Calculated properties

With r2SCAN0, we obtain for CCl3F3Si (C2/m) (+2.4% uniaxial strain along [100], other dimensions held) a theoretical smallest direct gap of 9.075 eV. Calculations on Cs2PdS2 (Cmc21, #36) (-3.6% equibiaxial strain in (100)) with MS1 yield a theoretical smallest direct gap of 1.800 eV. Calculations on C7H6ClN3O4S2 (P1, #1) with HSE06+D3(BJ) yield a theoretical smallest direct gap of 4.560 eV. With HSE06+D3, we obtain for Al2S3Te2 (C2/m, #12) (at the lattice parameters of Ga2Te2S3) a theoretical smallest direct gap of 1.564 eV. With PBEsol0, we obtain for BaS4SnSr (P21/m, #11) a theoretical smallest direct gap of 4.015 eV. Calculations on Sn3GeTe4 (P2/c) (+1.5% uniaxial strain along [001]) with r2SCAN meta-GGA yield a theoretical smallest direct gap of 0.212 eV. Calculations on C8H5FN2O6 (P-1) with HSE06+D3(BJ) yield a theoretical smallest direct gap of 3.971 eV. With revPBE0, we obtain for pyrochlore Lu2O7Pt2 a theoretical smallest direct gap of 4.558 eV and a median energy of the optical transitions of 8.640 eV. With PBEsol0, we obtain for In2GaBP4 (I-42m) (on the lattice of In2GaBAs4) a theoretical smallest direct gap of 1.759 eV. Experiment gives Sr3V2O8 (R-3m) a band gap of 3.45 eV (powder, 295 K, UV-visible diffuse reflectance). With r2SCANh, we obtain for Sr3V2O8 (C2) a theoretical smallest direct gap of 5.123 eV. In experiments on ZnS (sphalerite, F-43m), the band gap is 3.8 eV (p-type). In experiments on unstrained ZnS (phase not stated), the hole mass is 0.59 m_e. With HSE06 hybrid DFT, we obtain for ZnS (P3m1) (-1.6% biaxial strain in the (11-20) plane) a theoretical smallest direct gap of 3.439 eV and a hole mass (harmonic mean over directions) of 0.434 m_e. With r2SCANh, we obtain for C5H5ClIN (P21/m, #11) a theoretical smallest direct gap of 3.042 eV. With HSE06 hybrid DFT, we obtain for GeS2 (I-42d) a theoretical smallest direct gap of 3.881 eV. Calculations on CuLi2InF6 (R3) with HSE06 hybrid DFT yield a theoretical smallest direct gap of 2.169 eV. Calculations on In2O6PbSn (R-3, #148) (at p = 6 GPa) with r2SCANh yield a theoretical smallest direct gap of 2.990 eV. Calculations on As2O6Ra (P-31m, #162) (under uniaxial strain of +2.4% in the [1-100] direction, other dimensions fixed) with HSE06 hybrid DFT yield a theoretical smallest direct gap of 5.160 eV, an energy relative to the unstrained cell of 6.050 meV/atom and a uniaxial stress, positive in tension of 6.099 GPa. With PBEsol0, we obtain for Bi2SSb2Te5 (R3m, #160) a theoretical smallest direct gap of 1.259 eV. Calculations on In3BN4 (R-3m) (at 6 GPa) with SOGGA yield a theoretical smallest direct gap of 0.695 eV. Calculations on Cs2InH4F (P4/mmm) with HSE06 hybrid DFT yield a theoretical smallest direct gap of 2.476 eV and a median energy of the optical transitions of 9.062 eV. With HSE06 hybrid DFT, we obtain for AuScO2 (R-3m) a theoretical smallest direct gap of 2.951 eV, a hole mass (harmonic mean over directions) of 0.393 m_e, a shear modulus (Hill average) of 48.25 GPa, a Young's modulus (Hill average) of 130.6 GPa, an elastic constant C11 of 217.7 GPa and an elastic constant C12 of 72.98 GPa. Calculations on F6MgRb2Zn (Fm-3m, #225) with HSE06 hybrid DFT yield a theoretical smallest direct gap of 8.088 eV. In the lab, GaAgO2 (β, cristobalite structure, Pna21) shows a band gap of 2.18 eV. Calculations on α-GaAgO2 (R-3m) with DFT (PBEsol) yield a theoretical smallest direct gap of 1.840 eV. With DD-RSH-CAM, we obtain for C13H16Ru (P-1, #2) (at p = 2 GPa) a theoretical smallest direct gap of 5.488 eV. With HSE12s, we obtain for Hg3STe3Zn (Pmm2, #25) a theoretical smallest direct gap of 0.332 eV. With WC, we obtain for GeO12Si3Zn4 (P-1, #2) a theoretical smallest direct gap of 3.402 eV. Calculations on C12F8N4S2 (C2/m) (at 1.5 GPa) with PBE0 yield a theoretical smallest direct gap of 2.084 eV. With HSE06+D3, we obtain for CSe2 (carbon diselenide) (Pnma, #62) (at p = 4 GPa) a theoretical smallest direct gap of 2.195 eV. Calculations on B4CCl6O (R3m, #160) (at p = 1.5 GPa) with GW (G0W0 from HSE06) yield a theoretical smallest direct gap of 7.127 eV. In the lab, Bi2SeTe2 (R-3m) shows a band gap of 0.3 eV (n-type). With optB86b-vdW, we obtain for kawazulite (Bi2SeTe2) ([11-20] axis strained uniaxially by +1.5%) (remark: doubtful: the gap is so narrow that the bands may be crossed or inverted) a theoretical smallest direct gap of 0.056 eV. With HSE12, we obtain for Ba2CdO3 (I4/mmm, #139) (at the lattice parameters of Sr2CdO3) a theoretical smallest direct gap of 4.296 eV and a hole mass (harmonic mean over directions) of 0.841 m_e. With vdW-DF2, we obtain for N6Zn (C2, #5) (at p = 4 GPa) a theoretical smallest direct gap of 2.942 eV. Calculations on BeS (beryllium sulfide) (P42/mnm, #136) with DD-r2SCANH yield a theoretical smallest direct gap of 5.559 eV.